Computed values

Ag2ZrV5Te8 (P-1) was studied in r2SCAN meta-GGA, where its atomic volume equals 25.3 A^3/atom.

When KTeOF3 (P21) is measured, the volume is 20.70 Å³/atom (diffraction). Within r2SCAN meta-GGA, KTeOF3 (P21) is found to have an atomic volume of 19.2 A^3/atom.

AlIr5V6O24 (Imm2) (temperature: 300, grain: 50) was studied in Boltzmann equation in r²SCAN+U, where its mean relative phonon linewidth at room temperature (BTE, r2SCAN+U) equals 0.85 %.

Mg2VO3 (P-3m1) was studied in r²SCAN+U, where its B0 equals 172 GPa.

The (100) surface plane of SiPF7 (P1) (different surface termination) was studied in r²SCAN+rVV10, where its E_surf equals 0.11 J/m².

Within r²SCANh, MgTiMoO6 (R3) is found to have an ε∞ of 4.80, a frequency of the softest optical mode at the Brillouin-zone center of 177 1/cm and a wavenumber of the highest vibrational mode at the Brillouin zone center with TO–LO splitting of 953 1/cm.

Ni2Cu5Al (P4/mmm) was studied in r2SCAN meta-GGA, where its computed band-gap energy equals 0.00 eV.

PbS2 (Pa-3) was studied in r²SCAN+rVV10, where its B0 equals 49 GPa.

MgRuAlB6 (Pbam) was studied in r²SCAN, with independent particles, where its extinction coefficient k of the film at 248 nm equals 2.29 and its film refractive index at 248 nm equals 2.52.

Within r²SCAN+U, GeV2O6 (C2/m) is found to have a formation energy of -2.24 eV atom⁻¹.

Within r²SCAN+rVV10, Mg4HgCd2ZnSb16 (P1) is found to have a κL along the highest-κ direction at room temperature (r2SCAN, BTE) of 2.73 W/(m K).

Sm3Ni6Sb5 (P-6) was studied in r2SCAN meta-GGA, where its formation energy equals -0.67 eV atom⁻¹.

Within HSE06 hybrid DFT, SrPb4SeS4 (I4/m) is found to have a computed min. direct gap of 1.65 eV.

Experiment gives AlF3 (R-3c) a static permittivity of 6. AlF3 (P6322) was studied in r2SCAN meta-GGA, where its static dielectric constant κ equals 5.2.

Within HSE06 hybrid DFT, K2Ba2Bi2WTeO12 (P2/m) is found to have a computed band-gap energy of 1.58 eV.

Rb4Re2O9 (C2/c) was studied in r²SCAN0, where its ε∞ equals 2.66, its frequency of the softest optical mode at the Brillouin-zone center equals 28 1/cm and its wavenumber of the highest vibrational mode at the Brillouin zone center with TO–LO splitting equals 982 1/cm.